Computed values

compound & space group & case & theory & cell volume per atom [Å³/atom] & experimental value \\
\hline
Ta6Co7 & R-3m & - & r²SCAN & 13.5 & - \\
hexagonal Sn₃Fe₁₂Sb & P6̄m2, no. 187 & - & r²SCAN & 14.2 & - \\
rhombohedral PbLiF₃ & R3̄c, no. 167 & - & r2SCAN+rVV10 & 11.6 & - \\
tetragonal Sn₂AuK & I4̄2m, no. 121 & - & r2SCAN+rVV10 & 36.3 & - \\
HT-AlLiK₂F₆ & - & - & r²SCAN & 12.4 & volume = 12.56 Å³/atom (diffraction) \\
Sr3Ca2Fe3O12 & P1 & - & r2SCAN+U & 12.2 & - \\
monoclinic Ca₂BN₅ & C2/m, no. 12 & - & r2SCAN+rVV10 & 15.0 & - \\
cubic ThTl₂Cl₆ & Fd3̄m, no. 227 & - & PBE & 93.3 & - \\
trigonal Ta₄Cs₂O₁₁ & P3m1, no. 156 & - & PBEsol & 14.8 & - \\
rhombohedral HgNa₄As₂ & R3̄m, no. 166 & - & r2SCAN+rVV10 & 27.6 & - \\
orthorhombic Pa₂SrO₆ & Immm, no. 71 & spin polarization neglected & r²SCAN & 13.6 & - \\
tetragonal aluminum metaborate & I4₁md, no. 109 & - & PBE & 38.8 & - \\
LiH2PO4 & P2/c & - & r2SCAN+D4 & 9.4 & LiH2PO4 (Pna21): volume = 10.29 Å³/atom (diffraction) \\
trigonal V₂NbCl₆ & P3̄1c, no. 163 & - & r2SCAN+U+rVV10 & 21.7 & - \\
trigonal V₂TiMgN₄ & P3̄m1, no. 164 & - & r²SCAN & 9.0 & - \\
monoclinic BiLuNa₂S₄ & P2/m, no. 10 & - & r2SCAN+rVV10 & 22.4 & - \\
orthorhombic W₃Ti₅B₄N₄ & Pmm2, no. 25 & - & r²SCAN & 10.0 & - \\
tetragonal VLi₃S₄ & I4̄2m, no. 121 & - & PBE & 20.9 & - \\
rhombohedral GaScI₆ & R3, no. 146 & - & r2SCAN+rVV10 & 37.0 & - \\
rhombohedral CrCmO₃ & R3̄c, no. 167 & - & r2SCAN+U & 11.4 & - \\
LaRh4B4 & P42/n & - & r²SCAN & 12.8 & - \\
cubic Os₄UY₃ & Im3̄m, no. 229 & - & r²SCAN & 19.5 & - \\
triclinic AuXeF₇ & P1, no. 1 & - & r2SCAN+D4 & 17.0 & - \\
Ag2CdSiS4 & Pmn21 & - & HSE06 & 22.5 & - \\